Computed values

| Formula | Space group | System | experiment | Method | Remark | Result |
|---|---|---|---|---|---|---|
| ZrPd₂Ag intermetallic | P4/mmm, no. 123 | (110) slab, film 9.7 angstroms in thickness | - | DFT-PBEsol | - | electronic DOS in a window of about ±0.2 eV centered on the Fermi energy 0.440 states/eV per atom |
| Sn3BiTe4 | R-3m | (10-10) surface, 4.0 Å film | - | DFT (r2SCAN) | - | nearest-neighbor distance averaged over all atoms 2.948 angstrom; slab thickness d between the centres of the outermost atoms 4.184 angstrom; closest atom–atom distance 2.805 angstrom |
| Cr₁₂Pd₃Rh intermetallic | Fm-3, no. 202 | - | - | PET-OMat-S (machine-learned potential) | - | formation energy from the elements 0.2 eV atom⁻¹ |
| Ca₄Mg₂CoRh₃ intermetallic | C2, no. 5 | - | - | MACE-MPA-0 (machine-learned potential) | - | formation energy from the elements -0.3 eV atom⁻¹ |
| Y₃InO (yttrium indium oxide) | Pm-3m, no. 221 | Sn incorporated on the In sublattice, sublattice concentration 1/8 | - | WC | - | electronic DOS in a window of about ±0.4 eV centered on the Fermi energy 0.667 states/eV per atom |
| LiLuC₂O₆ | R-3, no. 148 | Zn incorporated on the Li sublattice, sublattice concentration 1/4 | - | DD-r2SCANH | doubtful: the moment doesn't fit the electron count, so bands are partly filled on this k-mesh | computed maximum gap around the Fermi energy 7.492 eV; computed energy gap between occupied and unoccupied states 0.000 eV; net spin magnetization integrated over the cell 0.750 μ_B; largest local spin magnetic moment μ_spin 0.066 μ_B |
| Ti₄TaNb₃C₈ (titanium tantalum niobium carbide) | C2/m, no. 12 | neutral Ti vacancy defect (site 1 of 2), vs. pure elements, 48 atoms/cell | - | DFT (r2SCAN) | - | energy of formation 6.6 eV |
| Pd₁₃Sn₂ intermetallic | P-1, no. 2 | (001) slab, film 15.4 angstroms in thickness | - | HSEsol | - | electron work function 4.9 eV |
| tetragonal BaO₂ | - | (100) slab, film 9.4 angstroms in thickness | - | GLLB-SC | - | computed band gap 4.4 eV |
| MoPd₄ intermetallic | I4/m, no. 87 | - | - | DFT-PBEsol | - | electronic DOS in a window of about ±0.4 eV centered on the Fermi energy 0.787 states/eV per atom |
| Sc₃Hf₂ZrN₆ (scandium hafnium zirconium nitride) | C2/m, no. 12 | neutral Sc vacancy defect (site 1 of 2), vs. pure elements, 36 atoms/cell | - | DFT (r2SCAN) | - | energy of formation 3.8 eV |
| Ba₂Sr₃Pd intermetallic | Immm, no. 71 | - | - | DFT (r2SCAN) | - | electronic DOS in a window of about ±0.2 eV centered on the Fermi energy 0.899 states/eV per atom |
| Ni₃GeSi₂ | - | (001)-cut slab, film thickness ca. 8 Å, Miller indices {101} in the underlying tetragonal lattice, Co substitution at the outermost Ni positions | - | DFT-PBEsol | - | electron work function 4.6 eV |
| CaNb₆Sn₆ intermetallic | P6/mmm, no. 191 | In incorporated on the Sn sublattice (site 1 of 3), sublattice concentration 1/12 | - | r2SCAN+SOC | - | electronic DOS in a window of about ±0.4 eV centered on the Fermi energy 0.534 states/eV per atom |
| Ti₅Se₄ (titanium selenide) | I4/m, no. 87 | In incorporated on the Ti sublattice (12-fold site), sublattice concentration 1/15 | - | r2SCAN+SOC | - | electronic DOS in a window of about ±0.4 eV centered on the Fermi energy 0.670 states/eV per atom |
| Sr₂MnTeO₆ | I4/m, no. 87 | - | - | DFT (r2SCAN) | not the ground state | volume 13 Å3/atom |
| Mg₂NiCu₃ intermetallic | R-3m, no. 166 | neutral Mg vacancy defect, 24 atoms per supercell | - | DFT (r2SCAN) | - | mean outward relaxation of the nearest neighbours around the defect -0.018 angstrom; maximum host-atom displacement Δr_max 0.247 angstrom |
| La4GaSn3 | Pmm2 | Pb substituting for Ga, 1 in 4 | - | DFT (r2SCAN) | - | substitutional energy -0.2 eV |
| ordered InP₀.₅Sb₀.₅ | P2₁/m, no. 11 | (001) slab, film 10.8 angstroms in thickness | - | DFT-PBEsol | - | electronic DOS in a window of about ±0.2 eV centered on the Fermi energy 0.415 states/eV per atom |
| BaSrMg2Bi4 | I4mm | (100) surface, 11.6 Å film | - | DFT-PBEsol | - | electron work function 3.7 eV |
| Tl₄PbTe₃ (thallium lead telluride) | I4/mcm, no. 140 | Br incorporated on the Te sublattice (8-fold site), sublattice concentration 1/12 | undoped Tl4PbTe3 (tetragonal, I4/mcm): band gap 0.19 eV (single crystal, ellipsometry / UV-vis diffuse reflectance) | r2SCAN+rVV10 | - | computed maximum gap around the Fermi energy 0.504 eV; computed energy gap between occupied and unoccupied states 0.000 eV |
| Co₂NiPt₂ intermetallic | Amm2, no. 38 | - | - | DFT-PBEsol | doubtful: it relaxed to a cell whose proportions differ from the given one's by over 8% | polycrystalline Poisson's ratio ν (Hill average) 0.303; aggregate compressional wave velocity V_P 5.131 km s⁻¹; S-wave velocity of the polycrystalline material 2.727 km s⁻¹; Debye temperature Θ_D from the average sound velocity 391.1 K |
| Ba₄B₂N₄O | Cmce, no. 64 | - | - | DD-RSH-CAM | - | computed maximum gap around the Fermi energy 4.809 eV; computed energy gap between occupied and unoccupied states 4.809 eV |
| Ta₂CrSe₄Te₂ | P3m1, no. 156 | Cl incorporated on the Se sublattice (site 4 of 4), x_Cl = 25% | - | DFT-PBEsol | not the ground state; doubtful | electronic DOS in a window of about ±0.4 eV centered on the Fermi energy 0.436 states/eV per atom |
| WGeSi | Fmm2 | - | - | hybrid DFT (HSE06) | - | electronic DOS in a window of about ±0.4 eV centered on the Fermi energy 0.104 states/eV per atom |
| BaAu2InSn | - | (100) film, about 9 Å thick, with Pt for the outermost Au | - | DFT-PBEsol | doubtful | electronic DOS in a window of about ±0.2 eV centered on the Fermi energy 0.675 states/eV per atom |
| K₃Na₃Pt₃SbTe₅ | P1, no. 1 | far configuration | - | hybrid DFT (HSE06) | doubtful: the reference from which the result counts may be unsound | pair binding energy (negative = bound) -0.017 eV |
| 1T-TaS₂ | - | Ge incorporated on the Ta sublattice, sublattice concentration 1/9 | - | SG4 | - | electronic DOS in a window of about ±0.4 eV centered on the Fermi energy 0.389 states/eV per atom |
| Hf₄C₂AsTe | P-6m2, no. 187 | P incorporated on the C sublattice, sublattice concentration 1/8 | - | DFT (r2SCAN) | - | a 3.516 angstrom; c 12.74 angstrom; ⟨d_NN⟩ (dopant site, 6-fold coordination) 2.505 angstrom; volume change per atom 2.413 % |
| ZrAg2In | P4mm | (110) surface, 9.0 Å film | - | DFT-PBEsol | - | γ_surf 1.2 J m-2 |
| Ba2La4Sb3O2 | I4/mmm | (101) surface, 4.8 Å film | - | WC | - | electron work function 1.2 eV |
| LaZn₂GaAl intermetallic | - | (100)-cut slab, film thickness ca. 10 Å, Miller indices {100} in the underlying tetragonal lattice, Sn substitution at the outermost Al positions | - | DFT-PBEsol | - | electron work function 3.9 eV |